Computed values

Compound  Symmetry  Theory  Average volume per atom [Å³/atom]  experimental value
ordered SrZr0.5Ti0.5O3  I4/m, tetragonal  rigid-ion Morse (force field)  13.1  -
stishovite (silicon(IV) oxide)  P4_2/mnm, tetragonal  GGA-PBEsol  7.9  volume = 7.79 Å³/atom (diffraction)
osmium diselenide  Pnnm, orthorhombic  SevenNet-l3i5 (machine-learned potential)  18.8  OsSe2 (Pa-3): volume = 17.52 Å³/atom (diffraction)
Zn6As3BrCl2  P31m, trigonal  r²SCAN  24.7  -
Pb4SOSeTe  P2/m, monoclinic  GGA-PBEsol  27.5  -
ordered SnS1.5Se0.5  R-3m, rhombohedral  GGA-PBE  25.8  -
VLaN2F2  Imma, orthorhombic  GGA-PBEsol  15.9  -
NbTaO5  Pmc2_1, orthorhombic  r²SCAN  12.4  -